compound, space group, system, observed, functional, remark, result
Fe5Co3PdNi, P4mm, "(110) surface, 5.7 Å film", -, HISS, -, calculated band gap 0.00 eV
IrRh, R-3m, "Co substituting for Ir, 1 in 16", -, GGA-PBEsol, doubtful, net spin moment of the cell 1.896 μB
ZrGe, Pnma, "Al substituting for Ge, 1 in 16", -, r2SCAN+SOC, doubtful: it includes the strain energy of another functional's geometry, substitution energy 0.34 eV
TiGa, I4₁/amd, "(001) face, 9.6 Å thin film", -, DFT-LDA, -, work function 3.86 eV
Nb2AlC MAX phase, P63/mmc, "Au substituting for Al, 1 in 8", -, HSE06 hybrid DFT, -, density of states within about 0.4 eV of the Fermi level 0.333 states/eV per atom
Zr₂VPdN, P4/mmm, "substitutional carbon on the nitrogen site, 1 of 6 replaced", -, HSE06 hybrid DFT, -, spin polarisation near the Fermi level -16.48 %; largest spin moment on one atom 1.454 μB
Ba₃GeO, Pnma, -, "band gap = 0.58 eV (orthorhombic inverse perovskite, ceramic, 300 K, diffuse reflectance)", HSE06 hybrid DFT, -, calculated band gap 0.70 eV
Hf2ZnIn, -, "(110) film, about 8 Å thick", -, DFT-LDA, -, density of states within about 0.2 eV of the Fermi level 0.924 states/eV per atom
SnGeSe₃, P2₁/c, -, -, rVV10, -, hole mass (harmonic mean over directions) 0.910 m_e
ordered Mg₀.₄Zn₀.₆S, Imm2, "(100) face, 3.9 Å thin film", -, r2SCAN+D4, -, electron affinity 2.92 eV
SrPd₅Bi₂, Immm, "(001) face, 5.7 Å thin film", -, r2SCAN meta-GGA, -, work function 4.25 eV
GeBi₂Te₄, R-3m, "substitutional silver on the bismuth site, 1 of 8 replaced", -, mBEEF, doubtful: it includes the strain energy of another functional's geometry, substitution energy 1.22 eV
CaPdBi, -, "(100) surface slab, ~11 Å thick, indexed on the ordered crystal's axes, outermost Bi replaced by Sb", -, HSE06 hybrid DFT, -, work function 3.99 eV
Ca₂Pd₃Al₄Ge, P-4m2, -, -, LAK, -, formation energy -0.60 eV/atom
Sr₂Ir, -, "(110) surface slab, thickness of about 8 Å, with substitution of the outermost Ir by Rh", -, HISS, -, work function 2.81 eV
TiNi₆Ge, P4/mmm, "neutral germanium vacancy, 32-atom cell, μ_i = μ_i(pure element)", -, GGA-PBEsol, -, formation energy 3.09 eV
CrMn2Ni, Fm-3m, "(110) surface, 8.0 Å film", -, PBEsol+DMFT, -, largest lasting moment of a d shell in the paramagnet 3.477 μB; largest instantaneous moment of a d shell 3.650 μB
Pt3Pd3Zn, P63/m, "neutral Pt-on-Zn antisite, 28-atom cell", -, HSE06 hybrid DFT, -, density of states within about 0.4 eV of the Fermi level 0.948 states/eV per atom
Ge₂Bi₂Se₅, -, nanosheet, -, vdW-DF3-opt2, -, electron affinity 5.07 eV
NbI₃Br, C2/m, -, -, r2SCAN+D3(BJ), -, mean electron effective mass 1.68 m_e
CaAgSb, Pnma, -, volume = 24.75 Å³/atom (diffraction), PET-MAD-S 1.6 (machine-learned potential), -, volume 25.0 Å³/atom
RbSnCl3, P21/m, "(100) surface, 10.9 Å film", -, HISS, -, ionization energy 6.84 eV
Ti₆WIr₅, Cmmm, -, -, GGA-PBEsol, -, lowest optical phonon at the zone centre (negative if imaginary) 76.83 cm⁻¹
Sc2TiMnSi2, P-4m2, "Fe substituting for Mn, 1 in 4", -, PBEsol+DMFT, -, largest lasting moment of a d shell in the paramagnet 1.894 μB; largest instantaneous moment of a d shell 2.654 μB